Formula & Space group & Case & Theory & Remark & Result & experiment \\
\hline
Au$_{2}$CuIn$_{2}$ & C2/m & - & GGA-PBEsol & - & formation enthalpy 0.0 eV per atom & - \\
ordered Cd$_{0.5}$Zn$_{0.5}$Se$_{0.75}$Te$_{0.25}$ & P3m1 & - & PBE0 & - & theoretical energy band gap 1.4 eV & - \\
Ni$_{2}$AgCu$_{2}$Al$_{5}$ & C2/m & ε$_{biax}$ = -1.2% in the (010) plane & SevenNet-0 (machine-learned potential) & - & atomic volume 14 Å³/atom & - \\
CaLu$_{2}$TiP$_{4}$ & P2/m & - & r²SCAN & - & density of states N(E) averaged over approximately E$_{F}$ ± 0.2 eV 0.152 states/eV per atom & - \\
SbP$_{5}$ & Cm & ε$_{biax}$ = -4.5% in the (001) plane & r2SCAN+rVV10 & - & density of states N(E) averaged over approximately E$_{F}$ ± 0.2 eV 0.186 states/eV per atom & - \\
ordered MgHf$_{0.5}$Zr$_{0.5}$RhGa & P$\bar{4}$m2 & - & revTPSS & doubtful: it includes the strain energy of another functional's geometry & formation enthalpy -0.5 eV per atom & - \\
SbN$_{9}$ & R$\bar{3}$ & - & MVS & doubtful & directional harmonic mean hole mass ⟨1/m$_{h}$*⟩⁻¹ 1.658 m₀ & - \\
L12 Pd$_{3}$Sn & Pm$\bar{3}$m & - & GGA-PBEsol & - & atomic volume 16 Å³/atom & volume 15.71 Å³/atom (diffraction) \\
ScNi$_{4}$Zn & F$\bar{4}$3m & - & PBEsol+SOC & - & density of states N(E) averaged over approximately E$_{F}$ ± 0.2 eV 0.629 states/eV per atom & - \\
Sr$_{3}$PbH$_{2}$ & Cmcm & - & r²SCAN & - & bulk modulus 28 GPa & - \\
LiAgIn2Se4 & Fmm2 & - & GGA-PBEsol & - & theoretical energy band gap 0.5 eV & - \\
ZrPtGe & Pnma & ε$_{biax}$ = +0.5% in the (001) plane & GGA-PBEsol & - & density of states N(E) averaged over approximately E$_{F}$ ± 0.4 eV 0.294 states/eV per atom; E$_{strained}$ − E$_{unstrained}$ 0.747 meV atom⁻¹; mean in-plane stress σ$_{∥}$ (positive = tensile) 1.573 GPa & - \\